First-principles data

PuCl₂F (space group R3m) by r2SCAN+rVV10 => average volume per atom 22.7 Å³/atom
CuCoO₃ (space group R-3) by r2SCAN+U => average volume per atom 9.0 Å³/atom
Cu3Au12Zn (space group P4/mmm) by r²SCAN => average volume per atom 16.2 Å³/atom
K₂(NO₂)(NO₃) (space group P1) by r²SCAN => average volume per atom 16.6 Å³/atom
Ca₂SiO₄ (space group P2₁/m) by r²SCAN => average volume per atom 13.1 Å³/atom; vs expt.: Ca2SiO4 (P21/c): volume 14.02 Å³/atom (298 K, diffraction)
Sc5Al2Bi (space group I4/mcm) by r²SCAN => average volume per atom 22.4 Å³/atom
Sc3NiRh (space group P21/m) by r²SCAN => average volume per atom 18.5 Å³/atom
ZrNi₂Zn (space group Fm-3m) by r²SCAN => average volume per atom 13.8 Å³/atom